NiRh4Ti3 (P4/mmm) by r2SCAN => length of lattice vector a 4.190 angstrom, lattice constant c 6.421 angstrom, density ρ 9.042 g/cm3, avg. NN distance rNN 2.624 angstrom
Bi2O4Sr (C2/m), -3% biaxial strain in the (100) plane, other dimensions held by r2SCAN+D3(BJ) (remark: doubtful) => directional harmonic mean hole mass ⟨1/mh*⟩⁻¹ 1.347 m₀
Ga3InN4 (Pmm2) by HSE06 => computed lowest direct band-gap energy E_dir 2.035 eV [measured: Ga3InN4 (alloy, P63mc): band gap = 2.55 eV (film, 105 nm, 295 K, optical transmission)]
LiRhSnZr (F-43m) by MACE-MPA-0 (machine-learned potential) => vL (polycrystal) 5.266 km/s, aggregate shear-wave velocity VS 2.783 km/s, θD from the mean sound velocity 362.1 K
Br6HgSbTl (P312) by HSE06 => enthalpy of formation -0.72 eV atom⁻¹
Al2CuIr2Ti (P4mm) by PET-OMat-S (machine-learned potential) => enthalpy of formation -0.45 eV atom⁻¹
SrB2S4 (R-3), +1% biaxial strain in the (0001) plane by HSE06 => mean atomic volume 23.2 Å3/atom [measured: unstrained SrB2S4 (R-3): volume = 21.93 Å³/atom (diffraction)]
FePd4V (Cmmm) by PBEsol (remark: doubtful) => enthalpy of formation -0.21 eV atom⁻¹
Ag3C (P6322) by PET-OMat-S (machine-learned potential) => bulk modulus 89 GPa
Cu2Se2TeTi (Imm2) by r2SCAN => enthalpy of formation -0.55 eV atom⁻¹
AsBiLa2 (P4/mmm), at 1.5 GPa by HSE06 => computed band gap 0.00 eV
MoN2Ta (P-6m2) by HSE06 => computed band gap 0.00 eV
Bi2CaO6Ti (R3) by PBEsol => photon energy at which the absorption coefficient reaches 10 μm⁻¹ 2.965 eV, reflectance at 589 nm 23.27 %, optical constant n at 589 nm 2.864, extinction coefficient k at 589 nm 0.000, optical constant n at 193 nm 1.933, extinction coefficient k at 193 nm 1.964
Al2Cu4GaInS8 (Amm2), -2% uniaxial strain along [100] by HSE06 => computed band gap 2.01 eV
Pt2Te3 (R-3m) by r2SCAN => N(E) within ~0.2 eV of EF 0.256 states/eV per atom
SrMg2P2O8 (P-3) by HSE06 => enthalpy of formation -2.90 eV atom⁻¹